We ran PET-OMat-S (machine-learned potential) on BaSr2Ti3O9 [P4/mmm] (+0.8% biaxial strain in the (001) plane) and found that its cell volume per atom is 13 Å3/atom.

We ran PBE on body-centered cubic Al (at 2 GPa) and found that its cell volume per atom is 16 Å3/atom. In the lab, Al (Fm-3m) at ambient pressure shows a volume of 16.41 Å³/atom (diffraction).

We ran r2SCAN on HfSnSe4 [Imma] and found that its cell volume per atom is 27 Å3/atom.

We ran PET-OMat-S (machine-learned potential) on FeTaO2S2 [P2/m] and found that its cell volume per atom is 15 Å3/atom.

We ran PBEsol on FePdAgIn [F-43m] (at 4 GPa) and found that its cell volume per atom is 15 Å3/atom.

We ran PBE+D3 on Li2CO3 [C2/m] and found that its cell volume per atom is 9 Å3/atom. As measured, Li2CO3 (C2/c) has a volume of 9.74 Å³/atom (diffraction).

We ran PBE on wurtzite GaSb [P6_3mc] and found that its cell volume per atom is 30 Å3/atom.

We ran PET-OMAD-S (machine-learned potential) on Ti2GeSi3 [P2/c] and found that its cell volume per atom is 14 Å3/atom.

We ran PBE on layered LiNiO2 [R-3m] (-1.5% biaxial strain in the (0001) plane) and found that its cell volume per atom is 8 Å3/atom.

When ScInO3 [R3c] (+1.2% biaxial strain in the (0001) plane) is calculated with PBEsol, the cell volume per atom is 12 Å3/atom.

We ran PET-OMat-S (machine-learned potential) on rutile PdF2 and found that its cell volume per atom is 14 Å3/atom. As measured, it has a volume of 13.64 Å³/atom (diffraction).

We ran PET-OMat-S (machine-learned potential) on NaGa4 [I4/mmm] (+0.5% uniaxial strain along [001]) and found that its cell volume per atom is 21 Å3/atom. As measured, unstrained NaGa4 (I4/mmm) has a volume of 20.17 Å³/atom (diffraction).